Calculations on LaScSb<sub>2</sub> [R-3m] with DFT-r2SCAN yield a V/N of 30.1 Å^3/atom.

Calculations on Ca<sub>2</sub>SiTeO<sub>6</sub> [Cmc2<sub>1</sub>] with DFT-r2SCAN yield a V/N of 13.9 Å^3/atom.

With DFT-PBE, we obtain for W<sub>3</sub>Os [Pm-3n] a V/N of 15.8 Å^3/atom.

Calculations on monoclinic Na<sub>3</sub>ScF<sub>6</sub> with DFT-HSE06 yield a V/N of 13.3 Å^3/atom. As measured, Na3ScF6 (P21/c) has a volume of 13.20 Å³/atom (diffraction).

With DFT-r2SCAN, we obtain for Cu2Mn8Se9 [Cm] a V/N of 23.7 Å^3/atom.

With DFT-r2SCAN, we obtain for ZrReB [Pmma] a V/N of 13.7 Å^3/atom.

With r²SCAN+U, we obtain for YBO<sub>3</sub> [Cmcm] a V/N of 12.2 Å^3/atom.

Calculations on LiAgIn2Te4 [I-42m] with HSEsol yield a V/N of 32.2 Å^3/atom.

Calculations on YPt2Au [P4/mmm] with DFT-r2SCAN yield a V/N of 17.8 Å^3/atom.

Calculations on ilmenite FeTiO<sub>3</sub> [R-3] with DFT-r2SCAN yield a V/N of 10.3 Å^3/atom. When it is measured, the volume is 10.53 Å³/atom (diffraction).

With r²SCAN+rVV10, we obtain for Li<sub>4</sub>Cr<sub>2</sub>ReO<sub>7</sub> [P1] a V/N of 8.6 Å^3/atom.

Calculations on CsGaBr<sub>3</sub> [Fm-3m] with rev-vdW-DF2 yield a V/N of 33.1 Å^3/atom.

Calculations on CaV<sub>2</sub>B<sub>6</sub> [P6/mmm] with DFT-PBE yield a V/N of 9.0 Å^3/atom.

With DFT-r2SCAN, we obtain for FeGaO(PO<sub>4</sub>) [C2/m] a V/N of 12.0 Å^3/atom.

With DFT-r2SCAN, we obtain for OsBe<sub>3</sub>B<sub>2</sub> [R3m] a V/N of 7.9 Å^3/atom.

With DFT-r2SCAN, we obtain for LiTaS<sub>3</sub> [Cmcm] a V/N of 17.2 Å^3/atom.

Calculations on BaLa<sub>2</sub>F<sub>8</sub> [C2/m] with DFT-HSE06 yield a V/N of 16.2 Å^3/atom.

Calculations on LiCu2Si [Fm-3m] with DFT-r2SCAN yield a V/N of 11.6 Å^3/atom. Experiment gives it a volume of 12.04 Å³/atom (diffraction).

Calculations on Ta<sub>11</sub>W<sub>3</sub>Pt<sub>2</sub>S<sub>2</sub> [P4mm] with r²SCAN+rVV10 yield a V/N of 16.9 Å^3/atom.

With vdW-DF-cx, we obtain for La<sub>4</sub>O<sub>4</sub>S<sub>3</sub> [Amm2] a V/N of 19.5 Å^3/atom.

Calculations on BaPd<sub>4</sub>Ge<sub>4</sub> [P4/mbm] with DFT-r2SCAN yield a V/N of 20.0 Å^3/atom.

Calculations on TmPt<sub>4</sub>Hg [F-43m] with DFT-PBEsol yield a V/N of 17.5 Å^3/atom.

With DFT-r2SCAN, we obtain for MgHf<sub>2</sub>Hg<sub>3</sub> [P4/mmm] a V/N of 20.4 Å^3/atom.

Calculations on TlAg<sub>2</sub>AuS<sub>2</sub> [C2/m] with r²SCAN+rVV10 yield a V/N of 22.6 Å^3/atom.

Calculations on Hf<sub>2</sub>Pd<sub>2</sub>In [P4<sub>2</sub>/mnm] with DFT-PBE yield a V/N of 19.3 Å^3/atom.

With DFT-PBE, we obtain for β-W-type Nb<sub>3</sub>In a V/N of 18.9 Å^3/atom. As measured, it has a volume of 18.64 Å³/atom (diffraction).

Calculations on Rb<sub>2</sub>LiNiF<sub>6</sub> [C2/m] with r²SCAN+U yield a V/N of 13.8 Å^3/atom.

Calculations on Ca<sub>3</sub>MgCo<sub>2</sub>Ni<sub>6</sub> [Pm] with DFT-r2SCAN yield a V/N of 14.8 Å^3/atom.

With DFT-r2SCAN, we obtain for Mn<sub>2</sub>GaC MAX phase [P6<sub>3</sub>/mmc] a V/N of 11.3 Å^3/atom.

Calculations on LuGaN<sub>2</sub> [P3m1] with DFT-r2SCAN yield a V/N of 12.8 Å^3/atom.

Calculations on Os<sub>9</sub>Zn<sub>2</sub>B<sub>8</sub> [R3m] with DFT-PBE yield a V/N of 11.2 Å^3/atom.

Calculations on ThCr2Si2-type SrCo<sub>2</sub>Si<sub>2</sub> with DFT-r2SCAN yield a V/N of 16.5 Å^3/atom.